Computed values

We ran revPBE+D3 on δ-TiH2 and found that its a is 4.312 Å. In experiments on it, a = 4.432 Å (diffraction). When double perovskite Ca2AlTaO6 is calculated with DFT (r2SCAN), the a is 5.361 Å, the b lattice parameter is 5.423 Å, the c lattice constant is 9.299 Å and the interaxial angle β is 125.07 °. We ran r2SCAN0 on AlB2-type CrB2 and found that its μ_spin(Cr) is 2.47 μB. In experiments on CrB2 (P6/mmm), the ordered moment is 0.5 μB (hexagonal C32 (AlB2-type), single crystal, for Cr, neutron scattering). When tetragonal LaC2 [I4/mmm] is calculated with LAK, the ΔEf is -0.25 eV per atom. Experiment gives it a formation enthalpy of -17 kcal/mol (298 K).